## pyrochlore silver antimonate
LAK results
V/N: 14.0 A^3/atom
measured: volume = 13.44 Å³/atom (298 K, diffraction)

## β-manganese monoboride
revTPSS results
V/N: 8.2 A^3/atom
measured: volume = 8.58 Å³/atom (diffraction)

## orthorhombic K$_2$AgVS$_4$ [Fddd]
r2SCAN-L results
V/N: 26.0 A^3/atom
measured: volume = 26.18 Å³/atom (diffraction)

## cubic perovskite cesium trichlorostannate
rVV10 results
V/N: 34.7 A^3/atom
measured: volume = 33.35 Å³/atom (diffraction)

## orthorhombic Bi$_2$I$_4$O$_{13}$ [P2$_1$2$_1$2$_1$]
optB86b-vdW results
V/N: 15.6 A^3/atom
measured: volume = 15.62 Å³/atom (163 K, diffraction)

## A15 niobium-germanium
r2SCANh results
V/N: 16.9 A^3/atom
measured: volume = 17.25 Å³/atom (diffraction)

## Th3P4-type La$_3$S$_4$
revTPSS results
V/N: 23.6 A^3/atom
measured: volume = 23.76 Å³/atom (diffraction)

## monoclinic manganese phosphorus trisulfide [C2/m]
BLYP results
remark: it relaxed far from the starting structure
V/N: 41.6 A^3/atom

## KSb [P21/c]
PBEsol results
V/N: 37.3 A^3/atom
measured: volume = 37.39 Å³/atom (diffraction)

## monoclinic hafnium dioxide
AM05 results
V/N: 11.4 A^3/atom
measured: volume = 11.53 Å³/atom (diffraction)

## monoclinic potassium hexafluoroyttrate
RPBE results
V/N: 21.0 A^3/atom

## empressite (AgTe)
optB86b-vdW results
V/N: 25.8 A^3/atom
measured: volume = 25.74 Å³/atom (diffraction)

## BaDy2CuO5 [Pnma]
PBE results
V/N: 14.0 A^3/atom
measured: volume = 13.73 Å³/atom (diffraction)

## orthorhombic LiMgVO$_4$ [Cmcm]
PBE+U results
V/N: 11.1 A^3/atom
measured: volume = 10.80 Å³/atom (293 K, diffraction)

## AlB2-type uranium diboride
PBEsol results
V/N: 10.7 A^3/atom
measured: volume = 11.28 Å³/atom (diffraction)

## cubic Mg$_3$Al$_2$Si$_3$O$_{12}$ [Ia$\bar{3}$d]
r2SCAN+D3 results
V/N: 9.3 A^3/atom
measured: volume = 9.36 Å³/atom (30 K, diffraction)

## AlB2-type zirconium diboride
HSEsol results
V/N: 10.0 A^3/atom
measured: volume = 10.18 Å³/atom (diffraction)

## L21 Ni$_2$NbGa
r2SCAN+D3 results
V/N: 12.9 A^3/atom

## K3GdF6 [P21/c]
vdW-DF2 results
V/N: 19.8 A^3/atom

## defect chalcopyrite mercury thiogallate
revPBE results
V/N: 24.6 A^3/atom
measured: volume = 22.21 Å³/atom (diffraction)

## cubic Li$_2$Pt$_3$B [P4$_3$32]
AM05 results
V/N: 12.8 A^3/atom
measured: volume = 12.84 Å³/atom (diffraction)

## NaFeO2 [Pna21]
optB86b-vdW results
V/N: 13.4 A^3/atom
measured: volume = 13.60 Å³/atom (diffraction)

## Ni3B [Pnma]
RPBE results
V/N: 9.7 A^3/atom
measured: volume = 9.48 Å³/atom (293 K, diffraction)

## perovskite potassium cobalt trifluoride
MS2 results
V/N: 13.4 A^3/atom
measured: volume = 13.49 Å³/atom (diffraction)